Simulation summary

1. NaLaHf₂O₆ (space group P4/mmm, No. 123): PBE elastic tensor component C33 344.7 GPa, elastic tensor component C44 63.60 GPa, ν_H 0.284, aggregate compressional wave velocity V_P 6.175 km s⁻¹, transverse wave speed c_T in a polycrystalline solid 3.393 km s⁻¹, θ_D from the mean sound velocity 469.2 K
2. Ta₂O₅ (space group Pmm2, No. 25): HSE06@PBE calculated E_gap 3.87 eV [measured: Ta2O5 (phase not stated): band gap 3.9 eV]
3. LaTaO4 (space group Cmc21), +3.6% shear strain between [100] and [010]: PBE (remark: doubtful) harmonic average of the effective mass of holes over crystal directions 2.857 m₀
4. ordered In₀.₅Ga₀.₅S (space group P4/mmm, No. 123): LDA bulk modulus B_0 77 GPa
5. PbSi9 (space group R3m): PET-OMat-S (machine-learned potential) atomic volume 22.1 Å³ per atom
6. In2SeS (space group P2/m): PBE+D3(BJ) D_calc 5.762 g/cm^3, average nearest-neighbour interatomic distance 2.585 Å
7. CdTe2 (space group Pa-3): PBEsol CBM effective mass 0.22 m₀
8. MnS (space group P6₃/mmc, No. 194): SevenNet-l3i5 (machine-learned potential) atomic volume 16.8 Å³ per atom [measured: MnS (F-43m): volume 21.95 Å³/atom (diffraction)]
9. In₂Al₄N₃Sb₃ (space group P3m1, No. 156), at 2 GPa: r2SCAN+rVV10 average DOS within approximately ±0.4 eV of the Fermi level 0.251 states/eV per atom
10. hexagonal La₂O₃, -1.6% biaxial strain in the (0001) plane: r2SCAN atomic volume 16.2 Å³ per atom [measured: unstrained La2O3 (Ia-3): volume 18.62 Å³/atom (diffraction)]
11. ordered Ta₀.₅Nb₀.₅O₂ (space group Cmmm, No. 65): PBEsol bulk modulus B_0 260 GPa
12. Be₂YNbSi₂ (space group P3̄m1, No. 164): LDA average DOS within approximately ±0.2 eV of the Fermi level 0.208 states/eV per atom
13. MnFe₂Pd₂Ni₇ (space group Pmm2, No. 25): PBE distance from iron to the furthest atom in its first coordination sphere 2.618 Å
14. Ge₄SSe₂Te (space group Pm, No. 6), Pm order with 67% unlike pairs: rev-vdW-DF2 atomic volume 24.1 Å³ per atom
15. cubic PbHfO₃, started as Pm-3m: revTPSS E_form -2.58 eV/atom
16. MgPb₅Se₃Te₃ (space group P3m1, No. 156): optB86b-vdW E_form -0.37 eV/atom
17. face-centered cubic Sn: MACE-MPA-0 (machine-learned potential) G_H 7.49 GPa, modulus of elasticity (Hill average) 21.42 GPa, elastic tensor component C11 53.73 GPa, elastic tensor component C12 49.22 GPa, elastic tensor component C44 15.75 GPa, ν_H 0.430 [measured: Sn (I41/amd): shear modulus 18.4 GPa (cast), Poisson's ratio 0.33 (293 K, annealed); Sn (tetragonal (white tin), I41/amd): Young's modulus 53 GPa]
18. ScNiO₃ (space group P4mm, No. 99), at 1.5 GPa: SevenNet-l3i5 (machine-learned potential) (remark: doubtful: it relaxed to a cell whose proportions differ from the given one's by over 8%) atomic volume 10.8 Å³ per atom
19. TaNbVSi₆ (space group P2, No. 3): PET-OMat-S (machine-learned potential) lowest Γ-point phonon frequency excluding acoustic modes (imaginary reported as negative) 132.2 cm⁻¹
20. MgSnZn2O4 (space group Cm): rev-vdW-DF2 atomic volume 12.5 Å³ per atom
21. TiTaW₂Mo₄ (space group R3̄m, No. 166), +0.5% biaxial strain in the (0001) plane: SevenNet-0 (machine-learned potential) atomic volume 16.3 Å³ per atom
22. Pb₄C₃Ge (space group Amm2, No. 38), -3% biaxial strain in the (010) plane: BLYP calculated E_gap 0.00 eV
23. V₄Co₄N (space group Imm2, No. 44): PBEsol a 5.693 Å, b lattice parameter 6.304 Å, lattice constant c 5.394 Å, D_calc 7.780 g/cm^3, average nearest-neighbour interatomic distance 2.009 Å, shortest N–X distance (X in the first shell) 1.839 Å
24. In₄Ga₂P₃As₃ (space group Cm, No. 8): PET-OMat-S+D3(BJ) (machine-learned potential) E_form -0.21 eV/atom